Simulation summary

| crystal | symmetry | case | method | remark | result | measured |
|---|---|---|---|---|---|---|
| WGeSi | #107 | (110) facet, 9.3 Å thick film | PET-MAD-S 1.6 (machine-learned potential) | - | surface energy 1.77 J m-2 | - |
| FeAl₂B₆ | #12 | neutral B-on-Al antisite, 27-atom simulation cell | GGA-PBEsol | - | mean radial displacement of the defect's first coordination shell (positive outward) -0.015 Å; maximum host-atom displacement 0.136 Å | - |
| GdNiSi | #129 | (100) facet, 6.0 Å thick film | GGA-PBEsol | - | largest local magnetic moment (spin contribution) 6.847 Bohr magnetons | - |
| rock-salt BaO | - | (110) facet, 11.9 Å thick film | r2SCAN+D3(BJ) | - | electron affinity χ 0.76 eV | BaO (Fm-3m): electron affinity 0.57 eV |
| rock-salt ZrC | - | (110) facet, 6.7 Å thick film | GGA-PBE | - | average nearest-neighbor distance 2.186 Å; z_max − z_min of the slab's atomic positions 4.728 Å; minimum interatomic distance 2.177 Å | - |
| Si₆CSn₃Ge₂ | #8 | - | GFN1-xTB (tight binding) | - | Hill-averaged shear modulus GH 25.76 GPa; Young's modulus E in the Hill approximation 71.13 GPa; maximum zone-centre vibrational frequency of the computational cell 795.2 cm^-1 | - |
| β-Si₃N₄ | #176 | (0001) facet, 5.9 Å thick film | GGA-PBEsol | - | electron affinity χ 3.98 eV | Si3N4 (amorphous): electron affinity 2.1 eV |
| MgZnO2 | P4/mmm | (110) surface, 4.2 Å film | HSE06@PBE | - | calculated band gap 2.92 eV | MgZnO2 (alloy, P63mc): band gap 4.5 eV (film) |
| CuAu-I Ga₀.₅Al₀.₅As | - | - | GGA-PBEsol | - | a-axis length 4.012 Å; lattice parameter c 5.667 Å; volumetric mass density 4.487 g cm⁻³; average nearest-neighbor distance 2.456 Å; average distance between As and its 4 nearest neighbours 2.456 Å | - |
| R8 Si | R-3 | neutral Si vacancy (site 2 of 2), 32-atom cell, from the pure elements | GGA-PBE | - | formation enthalpy 2.43 eV | - |
| NaCl-type ScBi | - | - | BLYP | - | D(E) averaged from about 0.2 eV below to about 0.2 eV above EF 0.189 states/eV per atom; mean Fermi speed 5.418 10⁵ m/s | - |
| SnGe₂ | #156 | neutral Sn-site vacancy (site 2 of 2), supercell size: 24 atoms, chemical potential limit: Ge-rich | TPSS | doubtful: it includes the strain energy of another functional's geometry | formation enthalpy 1.64 eV | - |
| CsBiF6 | - | (11-20) film, about 8 Å thick, with Cl for the outermost F | WC | - | VBM depth below vacuum 8.10 eV | - |
| ordered WS₀.₅Se₁.₅ | #10 | sheet, N = 2 layers | HSE06@PBE | - | calculated minimum vertical band gap 1.859 eV | - |
| Ga4PAs3 | I-42m | neutral Ga-on-As antisite (site 1 of 2), 32-atom cell, from the pure elements | RPBE | doubtful: it includes the strain energy of another functional's geometry | formation enthalpy 1.94 eV | - |
| ScZnAlO₄ | #160 | (112̄0) facet, 6.4 Å thick film | LDA | - | calculated band gap 3.20 eV | - |